First-principles data

At the r²SCAN+SOC level, the neutral Zr vacancy (VZr) (5-fold site) in orthorhombic Zr₂TaNb₅N₅ (space group Pmm2) (26-atom host supercell) shows an electronic DOS in a window of about ±0.4 eV centered on the Fermi energy of 0.516 states/eV per atom.
At the MACE-MPA-0 (machine-learned potential) level, trigonal HfTa₂C₃ (space group P3̄m1) shows a Hill shear modulus of 227.4 GPa, a Young's modulus E in the Hill approximation of 561.6 GPa, a C11 of 640.6 GPa, a C12 of 193.3 GPa, a C13 of 217.8 GPa and a C33 of 638.0 GPa.
At the HSE06@PBE level, neutral antisite Al on the Ga sublattice (AlGa) in monoclinic GaAlO₃ (30-atom host supercell) shows a calculated largest Eg near the Fermi energy of 5.245 eV and a calculated energy gap between occupied and unoccupied states of 5.245 eV. In the lab, GaAlO3 (alloy, R-3c) shows a band gap of 6.45 eV (film, XPS energy-loss onset).
According to MACE-MPA-0 (machine-learned potential), the (101) tetragonal YBa₂Cu₃O₆ surface (film 11.1 angstroms in thickness) has a surface energy γ of 0.8 J/m^2.